r²SCAN gives Fe5Ni6Ge in No. 71 a unit cell dimension a of 3.583 Å, a lattice parameter b of 7.033 Å, a c of 10.78 Å, a density of 8.608 g/cc and an average distance from each atom to its closest neighbor of 2.468 Å.
BLYP predicts that TaZnAl2 in I4/mmm has a K0 of 115 GPa.
rVV10 predicts that C2H7N3Se2 in No. 2 has a lowest q = 0 optical phonon frequency ν_opt (minus sign if imaginary) of 26.24 cm-1.
evGW0@r2SCAN predicts that Ga2AlN3 in P3m1 (+2% biaxial strain in the (0001) plane) has a theoretical lowest direct band-gap energy E_dir of 3.990 eV. As measured, Ga2AlN3 (alloy, P63mc) has a band gap of 4.09 eV (film, photoluminescence peak).
PBEsol gives PdCu8 in No. 139 (uniaxial strain ∥ [001]: -1.2%) a V/N of 12 Å3/atom.
r²SCAN gives Cd2Hg2SSe3 in R3m an E_f of -0.5 eV/atom.
r²SCAN gives CuAgGa4As2Te4 in No. 21 a theoretical lowest direct band-gap energy E_dir of 0.200 eV.
r2SCAN+D3(BJ) predicts that Hf3S2SeTe3 in No. 146 has a 589 nm reflectivity of 47.12 %, a real part of the complex refractive index at 589 nm of 2.237, an imaginary part of the refractive index at 589 nm of 2.539, a real part of the complex refractive index at 193 nm of 1.753 and an imaginary part of the refractive index at 193 nm of 1.992.
HSE06 predicts that PbZrS3 in Pm-3m has a V/N of 25 Å3/atom. Experimentally, PbZrS3 (Pnma) has a volume of 23.63 Å³/atom (diffraction).
LDA gives GeCl3 in No. 148 (at 2 GPa) a theoretical electronic band gap of 3.4 eV.
PBEsol predicts that TaMnNiRh in No. 119 has a DOS within ~0.4 eV of EF of 0.833 states/eV per atom, a modulus of rigidity (Hill average) of 99.09 GPa, a Young's modulus E in the Hill approximation of 258.6 GPa, a highest Γ-point phonon frequency of the simulation cell of 246.0 cm-1, a largest single-site spin moment (m_max) of 2.407 Bohr magnetons and a polycrystalline Poisson's ratio ν (Hill average) of 0.305.
OFR2 predicts that TiWS2Se2 in No. 164 has a DOS within ~0.4 eV of EF of 0.255 states/eV per atom.